DFT results

monoclinic HfO2 (P21/c), (100) surface, 15.1 Å film
functional: sX-LDA
computed band gap: 4.88 eV
measured: bulk HfO2 (monoclinic, P21/c): band gap 5.8 eV

Sc2BiO2 (I4/mmm)
functional: r²SCAN
electronic DOS in a window of about ±0.4 eV centered on the Fermi energy: 0.116 states/eV per atom

La5Pd2Ga (Fmmm, #69), neutral interstitial Ga, 32-atom simulation cell, with respect to the elemental phases
functional: PBEsol
formation enthalpy: -0.27 eV

HfSeH2 (R-3m, #166), nanosheet, 2 monolayers
functional: HSE06+D3
computed band gap: 1.39 eV

rhombohedral Po, neutral interstitial C atom, 32-atom host supercell
functional: TM
electronic DOS in a window of about ±0.4 eV centered on the Fermi energy: 0.611 states/eV per atom

Na3Li3Zn2NiO6 (P31m, #157)
functional: TASK
electronic DOS in a window of about ±0.4 eV centered on the Fermi energy: 0.186 states/eV per atom
spin polarization near EF: -100 %
largest local magnetic moment (spin contribution): 1.582 Bohr magnetons

AuSn2Sb (R-3m, #166)
functional: PBEsol
remark: without LO-TO splitting
ω_max(Γ): 121 cm^-1

NpOS (P4/nmm), (100) surface, 3.7 Å film
functional: r²SCAN
largest local magnetic moment (spin contribution): 3.118 Bohr magnetons

Ca2AsI(11-20) surface (R-3m, #166), film 10.8 angstroms in thickness
functional: CHGNet 0.3.0+D3(BJ) (machine-learned potential)
surface energy σ: 0.75 J m⁻²

GaAlNP(11-20) surface (P3m1, #156), film 3.5 angstroms in thickness
functional: PBEsol
EA: 3.18 eV

RbBiF6 (R-3), (11-20) surface, 3.9 Å film
functional: HISS
computed direct gap Eg,dir: 6.603 eV

Zr3MoAl2N2(11-20) surface (P3m1, #156), film 4.8 angstroms in thickness
functional: LDA
electronic DOS in a window of about ±0.2 eV centered on the Fermi energy: 0.627 states/eV per atom

MgCdGe2P4 (I-4, #82), Zn-for-Cd substitution, 1 in every 5 substituted
functional: r²SCAN+rVV10
substitution energy: -0.30 eV

MgO2 (Pa-3, #205), Ta-for-Mg substitution, 1 in every 8 substituted
functional: r²SCAN
unit-cell parameter a: 4.914 angstrom
mean dopant-site bond length (CN = 6): 2.030 angstrom
atomic volume change ΔΩ/Ω0: 5.568 %

BaSrUCoO6 (F-43m, #216)
functional: HSE06
remark: doubtful
computed band gap: 0.00 eV

Co3CuAl4 (P4/mmm, #123)
functional: r²SCAN
electronic DOS in a window of about ±0.2 eV centered on the Fermi energy: 0.341 states/eV per atom

MoPd9Ag2 (P4/mmm, #123), Mg-for-Ag substitution, 1 in every 4 substituted
functional: r²SCAN
substitution energy: -1.74 eV

stannite Cu2CdSnS4, Ca-for-Cu substitution, dopant: Ca, 12.5%
functional: r²SCAN
computed width of the largest electronic gap close to EF: 0.527 eV
computed E_LUMO − E_HOMO: 0.000 eV
measured: undoped Cu2CdSnS4 (I-42m): band gap 1.38 eV

MoCuAl4 (I4/mmm, #139), In-for-Al substitution, 1 in every 16 substituted
functional: r²SCAN
unit-cell parameter a: 6.211 angstrom
lattice parameter c: 5.535 angstrom
mean dopant-site bond length (CN = 10): 2.898 angstrom
atomic volume change ΔΩ/Ω0: 1.612 %

Pb8Se5Te3 (R-3m, #166)
functional: HSEsol+SOC
computed E_LUMO − E_HOMO: 0.169 eV

KZnP(11-20) surface (P6_3/mmc, #194), film 6.1 angstroms in thickness
functional: HSE06
E_vac − E_VBM: 4.35 eV

Sr5S4Se(100) surface (C2/m, #12), film 12.3 angstroms in thickness
functional: PBEsol
EA: 2.53 eV

Zr3Ir2NiZn2Ga (Cm, #8), neutral Ga antisite on the Ir site, 27-atom simulation cell, with respect to the elemental phases
functional: OFR2
remark: doubtful: it includes the strain energy of another functional's geometry
formation enthalpy: 0.76 eV

Hf5NbRu6 (Immm, #71)
functional: HSE06
electronic DOS in a window of about ±0.4 eV centered on the Fermi energy: 0.317 states/eV per atom